Computed values

Task: estimate the PBEsol result for a (1 1 0)-oriented surface of tetragonal Ni3Pd (P4/mmm) (d_slab = 5.5 Å).
Answer: electron work function 5.02 eV

Q: What does r2SCAN give for a (0 0 1)-oriented surface of cubic GaPdBa (P2_13) (d_slab = 10.2 Å)?
A: The density of states within about 0.2 eV of the Fermi energy is 0.494 states/eV per atom.

Q: What does r2SCAN give for the (10-10) surface of Nb4V2Mo3 (P-3m1) (15.5 Å film)?
A: The density of states within about 0.2 eV of the Fermi energy is 1.035 states/eV per atom.

Q: What does HSE12s give for a thin film exposing the (100) face of Sn2NiAuBa (about 9 Å thick, orientation given in the ordered crystal's axes, with silicon in place of the outermost tin)?
A: The calculated bandgap energy is 0.00 eV.

Q: What does HSE06 give for the (110) surface of Pt4Ni5 (C2/m) (13.3 Å film)?
A: The magnetic moment per atom is 0.78 Bohr magnetons per atom.

Task: estimate the PBEsol result for Br substituting for Te (site 3 of 3) in Sn2Ge2SeTe3 (Cm) (16.7% Br).
Answer: calculated E_LUMO − E_HOMO 0.000 eV

Task: estimate the PBEsol result for the (100) surface of In2Ga3P4As (Imm2) (8.0 Å film).
Answer: surface energy per unit area 0.73 J m⁻²

Q: What does HSE06 give for a (11-20)-oriented surface of rhombohedral NiPtCoSi3 (R3m) (d_slab = 3.7 Å) (remark: doubtful: the cells may differ in a second way, such as a distortion that only some of them made, so their differences needn't come from the stated change)?
A: The electron work function is 5.01 eV.

Q: What does LDA give for monoclinic Sc4GeTe4 (C2/m) (remark: doubtful: it includes the strain energy of another functional's geometry)?
A: The E_form is -1.21 eV/atom.

Task: estimate the PBEsol result for monoclinic Ga2In4SbP5 (C2/m).
Answer: density of states within about 0.4 eV of the Fermi energy 0.438 states/eV per atom and excess enthalpy over a mechanical mixture of C2/m In2GaSb3 and C2/m In2GaP3 9.689 meV per atom

Task: estimate the r2SCAN result for N substituting for C (next to 5 Ti and 1 V) in Ti2VC3 (I4/mmm) (6.67% N).
Answer: a-axis length 3.013 angstrom, lattice constant c 12.77 angstrom, average bond length at the dopant site (6 nearest neighbors) 2.142 angstrom and atomic volume change ΔΩ/Ω_0 -0.335 %

Q: What does HSE03 give for a (11-20)-oriented surface of hexagonal ScSH (P-6m2) (d_slab = 3.5 Å) (remark: doubtful: it includes the strain energy of another functional's geometry)?
A: The surface energy per unit area is 0.74 J m⁻².

Task: estimate the r2SCAN+SOC result for a (1 1 0)-oriented surface of tetragonal Ti5Se4 (I4/m) (d_slab = 20.3 Å).
Answer: density of states within about 0.2 eV of the Fermi energy 0.670 states/eV per atom

Task: estimate the CAM-B3LYP result for monoclinic CsIBr (Cm).
Answer: highest phonon frequency at q = 0 for the cell used in the calculation 202.3 cm-1 and excess enthalpy over a mechanical mixture of C2/m CsBr2 and C2/m CsI2 -18.16 meV per atom

Q: What does HSE06 give for LaGa3Al (I4mm)?
A: The density of states within about 0.2 eV of the Fermi energy is 0.297 states/eV per atom.

Q: What does r2SCAN give for CsKTl2Se4 (I422)?
A: The incompressibility is 20 GPa.

Q: What does r2SCAN give for a thin film exposing the (010) face of Co2FeB (~10 Å thick)?
A: The calculated bandgap energy is 0.00 eV.

Task: estimate the SevenNet-l3i5 (machine-learned potential) result for rhombohedral Pd3MoSe8 (R-3).
Answer: arithmetic mean of the Voigt and Reuss shear moduli 15.35 GPa, E_Hill 43.48 GPa, highest phonon frequency at q = 0 for the cell used in the calculation 191.0 cm-1, excess enthalpy over a mechanical mixture of Pa-3 PdSe2 and Pa-3 MoSe2 -14.97 meV per atom, Poisson's ratio (Voigt–Reuss–Hill average) 0.416 and aggregate compressional wave velocity V_P 3.878 km s⁻¹

Task: estimate the r2SCAN result for a (11-20)-oriented surface of trigonal Mo3TaTi2 (P3m1) (d_slab = 9.1 Å).
Answer: mean distance to the closest neighbouring atom 2.649 angstrom, distance between the top and bottom atomic planes of the slab 6.923 angstrom and smallest interatomic separation 2.623 angstrom

Q: What does PBEsol give for rhombohedral CdPb4S3Se2 (R3m)?
A: The lowest zone-center optical phonon frequency (negative if imaginary) is 34.95 cm-1.

Task: estimate the PBEsol result for a neutral Ti-site vacancy (V_Ti) (site 2 of 2) in rhombohedral TaTi4Hf3N8 (R-3m) (periodic cell with 32 atoms).
Answer: density of states within about 0.4 eV of the Fermi energy 0.337 states/eV per atom

Q: What does LDA give for a Pb-for-Al substitution (Pb_Al) (site 3 of 7) in rhombohedral Al7P2AsSb4 (R3m) (1 in every 28 substituted) (remark: doubtful: the moment doesn't fit the electron count, so bands are partly filled on this k-mesh)?
A: The total magnetization of the cell is 0.572 μB and the maximum spin magnetic moment on a single atom is 0.172 μB.

As measured, CeO2 (Fm-3m) has an ionisation energy of 7.55 eV (film, (111) face, photoelectron spectroscopy).
Q: What does PBEsol give for a (1 1 1)-oriented surface of ceria (CeO2) (Fm-3m) (d_slab = 12.5 Å)?
A: The valence band maximum below the vacuum level is 6.32 eV.

Q: What does LDA give for a (10-10) film of PrCd2 (about 9 Å thick)?
A: The density of states within about 0.2 eV of the Fermi energy is 3.853 states/eV per atom, the near-E_F spin polarization is 72.97 % and the maximum spin magnetic moment on a single atom is 2.393 μB.